β-V2O5, biaxially strained by -1% in the (001) plane / rev-vdW-DF2 / calculated min. direct gap 1.694 eV; vs lab value: unstrained V2O5 (Pmmn): smallest direct gap = 2.3 eV (powder, diffuse reflectance)
triclinic C34H44 in P-1 / HISS / calculated min. direct gap 2.333 eV
In5P2As3 in I-4m2 / B3PW91 / calculated min. direct gap 0.807 eV; vs lab value: In5P2As3 (alloy, F-43m): band gap = 0.79 eV (film, 77 K, photoluminescence)
rhombohedral perovskite BiAlO3, biaxially strained by +1% in the (10-10) plane / mBJ / calculated min. direct gap 4.069 eV
Li2SiTeO6 in R3 / GGA-PBEsol / calculated min. direct gap 3.706 eV
Bi2GeO5 in Cmc21 / DD-r²SCANH / calculated min. direct gap 4.410 eV; vs lab value: Bi2GeO5 (orthorhombic, Cmc21): optical gap = 3.35 eV (powder, nanostructure, from absorption edge near 370 nm, nanosheet microflowers, UV-vis diffuse reflectance)
Ga2Al4P3As3 in Pm, -1.5% biaxial strain in the (001) plane / mBJ / calculated min. direct gap 1.970 eV
RbBe4As3 in P4/mmm, on the lattice of CsBe4As3 / PBEsol+D3(BJ) / calculated min. direct gap 0.958 eV
rhombohedral SnS2 in R-3m, (10-10) biaxial strain, ε_∥ = +1.5%, ε_⊥ = 0 / HSE06+D3(BJ) / calculated min. direct gap 2.528 eV; vs lab value: unstrained SnS2 (CdI2 type (C6), P-3m1): smallest direct gap = 2.88 eV (direct transition, optical absorption)
hexagonal MoWN4 in P-6m2 / MS-PBEl / calculated min. direct gap 0.963 eV
monoclinic Y6ScGaN8 in P2/m / GW (G₀W₀@HSE06) / calculated min. direct gap 1.283 eV / median photon energy of the optical transitions 5.913 eV
tetragonal SnO2 in I-42d / mBJ+SOC / calculated min. direct gap 4.661 eV; vs lab value: SnO2 (rutile, P42/mnm): band gap = 3.7 eV (0 K)